Calculations on MgZnSnF6 (P312) with r2SCAN meta-GGA (remark: without LO-TO splitting) yield a top optical phonon of 442 cm⁻¹.
Calculations on Na5ReO6 (C2/m) with r2SCAN meta-GGA (remark: without LO-TO splitting) yield a top optical phonon of 772 cm⁻¹.
Calculations on SrGeVO5 (C2/c) with r2SCAN+U (remark: has imaginary modes; without LO-TO splitting) yield a top optical phonon of 863 cm⁻¹.
Calculations on BiGd3O7 (P-1, No. 2) with r2SCAN meta-GGA (remark: without LO-TO splitting) yield a top optical phonon of 666 cm⁻¹.
With r2SCAN meta-GGA, we obtain for barium hydroxybromide (Ba(OH)Br) (Pnma, No. 62) (remark: without LO-TO splitting) a top optical phonon of 3788 cm⁻¹.
With r2SCAN meta-GGA, we obtain for V2HfBaO8 (P-3m1, No. 164) (remark: without LO-TO splitting) a top optical phonon of 989 cm⁻¹.
Calculations on Ga2GeTe4 (I-4, No. 82) with r2SCAN+rVV10 (remark: without LO-TO splitting) yield a top optical phonon of 205 cm⁻¹.
With r2SCAN+rVV10, we obtain for ZrMgCl6 (P-31c, No. 163) (remark: without LO-TO splitting) a top optical phonon of 386 cm⁻¹.
Calculations on RbCrO3Cl (P21/c) with r2SCAN meta-GGA (remark: without LO-TO splitting) yield a top optical phonon of 1025 cm⁻¹.
Calculations on CaHI (P4/nmm) with r2SCAN+rVV10 (remark: without LO-TO splitting) yield a top optical phonon of 981 cm⁻¹.
With r2SCAN meta-GGA, we obtain for SrZn(CO3)2 (R-3) (remark: without LO-TO splitting) a top optical phonon of 1420 cm⁻¹.
With r2SCAN meta-GGA, we obtain for W2NdRbO8 (C2/c, No. 15) (remark: without LO-TO splitting) a top optical phonon of 940 cm⁻¹.
Calculations on Re2KRb3O9 (P63/mmc, No. 194) with r2SCAN meta-GGA (remark: has imaginary modes; without LO-TO splitting) yield a top optical phonon of 929 cm⁻¹.
Calculations on PdNi3O6 (R3, No. 146) with r2SCAN+U (remark: without LO-TO splitting) yield a top optical phonon of 618 cm⁻¹.
Calculations on CuSrSeF (P4/nmm, No. 129) with r2SCAN meta-GGA (remark: without LO-TO splitting) yield a top optical phonon of 305 cm⁻¹.
Calculations on PdZrGe (Pnma, No. 62) with r2SCAN meta-GGA (remark: without LO-TO splitting) yield a top optical phonon of 252 cm⁻¹.
Calculations on platinum dinitrate (Pt(NO3)2) (P21/c, No. 14) with r2SCAN+rVV10 (remark: without LO-TO splitting) yield a top optical phonon of 1571 cm⁻¹.
Experimentally, MgO (rocksalt, Fm-3m) has a highest zone-centre phonon of 396 cm⁻¹ (single crystal, 300 K, infrared spectroscopic ellipsometry). With r2SCAN meta-GGA, we obtain for magnesia (MgO) (P63mc, No. 186) (remark: without LO-TO splitting) a top optical phonon of 666 cm⁻¹.
Calculations on PtSnS4 (P2/m) with r2SCAN+rVV10 (remark: without LO-TO splitting) yield a top optical phonon of 342 cm⁻¹.
With r2SCAN meta-GGA, we obtain for Mn2CoGa (Imm2) (remark: without LO-TO splitting) a top optical phonon of 277 cm⁻¹.
Calculations on barium silicofluoride (BaSiF6) (R-3m, No. 166) with r2SCAN meta-GGA (remark: has imaginary modes; without LO-TO splitting) yield a top optical phonon of 715 cm⁻¹.
Calculations on La2GeI2 (P-3m1, No. 164) with r2SCAN+rVV10 (remark: without LO-TO splitting) yield a top optical phonon of 181 cm⁻¹.
Calculations on Zn2Ba2Sb2O (P63/mmc, No. 194) with r2SCAN+rVV10 (remark: without LO-TO splitting) yield a top optical phonon of 517 cm⁻¹.
Calculations on Zn2Rh4TiMg (P4/mmm, No. 123) with r2SCAN meta-GGA (remark: without LO-TO splitting) yield a top optical phonon of 325 cm⁻¹.
With r2SCAN meta-GGA, we obtain for dichromium triselenide (Cr2Se3) (P-31c, No. 163) (remark: without LO-TO splitting) a top optical phonon of 287 cm⁻¹.
With r2SCAN meta-GGA, we obtain for Co10GeB3 (Fm-3m, No. 225) (remark: has imaginary modes; without LO-TO splitting) a top optical phonon of 594 cm⁻¹.
Calculations on AuLaS2 (Pnnm, No. 58) with r2SCAN+rVV10 (remark: without LO-TO splitting) yield a top optical phonon of 341 cm⁻¹.
With r2SCAN meta-GGA, we obtain for calcium dichromate (CaCr2O7) (P21, No. 4) (remark: without LO-TO splitting) a top optical phonon of 1068 cm⁻¹.
With r2SCAN+U, we obtain for BaVAs2O8 (C2/m, No. 12) (remark: has imaginary modes; without LO-TO splitting) a top optical phonon of 918 cm⁻¹.
With r2SCAN meta-GGA, we obtain for cubic double perovskite AlSr2SbO6 (remark: has imaginary modes; without LO-TO splitting) a top optical phonon of 823 cm⁻¹.
With r2SCAN meta-GGA, we obtain for Sr4NF5 (Immm) (remark: without LO-TO splitting) a top optical phonon of 436 cm⁻¹.
As measured, BaTiO3 (P4mm) has a highest zone-centre phonon of 515 cm⁻¹ (single crystal, Raman). With r2SCAN meta-GGA, we obtain for barium titanium oxide (BaTiO3) (C2/c, No. 15) (remark: without LO-TO splitting) a top optical phonon of 768 cm⁻¹.